Task: estimate the DFT (PBE) result for the Cs3Cu4Se4(2 0 1) surface (space group No. 12).
Answer: work function 3.5 eV

Q: What does r2SCAN+rVV10 give for the (111) surface of ScAu2In (space group Fm-3m)?
A: The surface energy σ is 1.3 J/m2.

Task: estimate the DFT (r2SCAN) result for PuNi2Si2 (space group No. 139).
Answer: ρ 9.25 g cm⁻³, energy relative to the most stable decomposition products -50 meV per atom, E_coh per atom 5.12 eV per atom and electronic DOS g(EF) 0.96 per eV per atom

Task: estimate the DFT (r2SCAN) result for Lu3Ni7B2 (space group No. 194).
Answer: total magnetic moment per atom 0.0 Bohr magnetons per atom

Q: What does DFT (r2SCAN) give for BiCd2O2(PO4) (space group P212121)?
A: The ρ is 6.57 g cm⁻³, the energy relative to the most stable decomposition products is -17 meV per atom and the E_coh per atom is 4.28 eV per atom.

Q: What does r2SCAN+rVV10, averaged at 300 K give for Li2TiF6 (space group P-31m)?
A: The average hole effective mass is 4.19 m₀.

Q: What does r2SCAN+rVV10 give for LaRuGe (space group P4/nmm)?
A: The total magnetic moment per atom is 0.0 Bohr magnetons per atom.

Q: What does DFT (r2SCAN) give for LaErAl4 (space group No. 166)?
A: The average volume per atom is 21 Å3/atom.

Task: estimate the r2SCAN+rVV10 result for NbOF3 (space group Cmcm).
Answer: total magnetic moment per atom 0.0 Bohr magnetons per atom

Q: What does DFT (r2SCAN) give for the MnGa4(1 1 0) surface (space group No. 229) (spin polarization neglected)?
A: The surface energy σ is 1.2 J/m2.

Task: estimate the DFT (r2SCAN) result for Cs2MgH4 (space group No. 139).
Answer: ΔEf -0.3 eV per atom

Q: What does VASP (PBEsol) give for Cu2O grown at 1100 °C (anion share 0.4) with Na at a doping level of 10^18 cm⁻³?
A: The acceptor transition level relative to the VBM is 0.145 eV.

Q: What does r2SCAN+rVV10 give for the ZrTeSe(1 0 -1) surface (space group No. 12)?
A: The surface energy σ is 0.2 J/m2.

Q: What does DFT (r2SCAN) give for MgPt2Au (space group No. 10)?
A: The total magnetic moment per atom is 0.0 Bohr magnetons per atom.

Task: estimate the PBEsol Born-Oppenheimer dynamics result for Si recoil in +2%-strained Si.
Answer: threshold displacement energy 8.02 eV

Q: What does r2SCAN+rVV10 give for vacancy-ordered double perovskite potassium hexachlorotitanate(IV) (space group No. 225)?
A: The total magnetic moment per atom is 0.0 Bohr magnetons per atom.

Q: What does hybrid DFT (HSE06) give for Pb3Mg4TiO12 (space group No. 146)?
A: The calculated band-gap energy is 2.9 eV.

Q: What does VASP (PBE, half hole) give for the oxygen-bridged silicon dimer terminated by NC– (left) and –Cl (right) at a strain of +2%?
A: The nitrogen 1s binding-energy shift ΔEB is -1.12 eV and the ΔEB(Si 2p) of the left atom is 1.40 eV.

Q: What does r2SCAN+rVV10 give for the Ga4Si(1 0 0) surface (space group No. 216)?
A: The surface energy σ is 0.9 J/m2.

Task: estimate the DFT (PBE) result for LiPt (space group No. 194).
Answer: ρ 12.05 g cm⁻³, energy relative to the most stable decomposition products -123 meV per atom, E_coh per atom 4.19 eV per atom and electronic DOS g(EF) 0.30 per eV per atom

Task: estimate the r2SCAN+rVV10 result for Ce2N2Te (space group P-3m1).
Answer: ρ 7.19 g cm⁻³, energy relative to the most stable decomposition products 76 meV per atom and E_coh per atom 5.91 eV per atom

Task: estimate the DFT (r2SCAN) result for TlBaPbF5 (space group No. 40).
Answer: calculated smallest valence-to-conduction band separation at the same k-point 3.93 eV

Task: estimate the DFT (r2SCAN) result for AcPtP (space group No. 187).
Answer: average volume per atom 23 Å3/atom

Task: estimate the r2SCAN+rVV10 result for Sc2CBr2 (space group No. 166).
Answer: ρ 4.38 g cm⁻³, energy relative to the most stable decomposition products -56 meV per atom and E_coh per atom 5.35 eV per atom

Task: estimate the DFT (r2SCAN) result for Nd4Ni2PbSb3 (space group No. 35) (remark: 4f levels left out).
Answer: calculated band-gap energy 0.0 eV

Task: estimate the DFT (r2SCAN) result for TlVO3·H2O (space group No. 4).
Answer: electron Fröhlich coupling constant α 9.72, Fröhlich αh 7.61, high-frequency dielectric constant ε∞ used in the polaron model 3.73, zero-frequency permittivity ε(0) used in polaron modelling 12.3 and average energy of the polar LO modes 40 meV

Q: What does an estimate of Eu²⁺'s light (r2SCAN+U ΔSCF and a learned potential's force constants, scaled to measurement) give for olivine-type calcium thiosilicate (site: Ca2)?
A: The Eu²⁺ 5d-4f PL energy (est.) is 2.18 eV.

Q: What does DFT (PBE) give for CsYRu4As4 (space group No. 123)?
A: The ΔEf is -0.5 eV per atom.

In the lab, Li7O2Br3 (I4/mmm) shows a volume of 14.66 Å³/atom (diffraction).
Task: estimate the DFT (r2SCAN) result for layered antiperovskite Li7O2Br3.
Answer: average volume per atom 14 Å3/atom

Task: estimate the hybrid DFT (HSE06) result for pseudowollastonite-type YSiO2N (space group No. 15).
Answer: calculated smallest valence-to-conduction band separation at the same k-point 5.71 eV

In the lab, GaP (F-43m) shows an ionisation energy of 6 eV (approximate). In the lab, GaP (cubic, F-43m) shows an electron affinity of 4 eV.
Task: estimate the r2SCAN+rVV10 result for the (10-10) surface of wurtzite GaP (space group P63mc) (atoms: as cut).
Answer: ionisation potential (IP) with the slab's exchange-correlation functional 5.13 eV and electron affinity χ at the slab's level of theory 3.41 eV

Task: estimate the DFT (PBE) result for KNi5TlS2 (space group P4/mmm).
Answer: ρ 6.83 g cm⁻³, energy relative to the most stable decomposition products 138 meV per atom, E_coh per atom 3.87 eV per atom and electronic DOS g(EF) 1.06 per eV per atom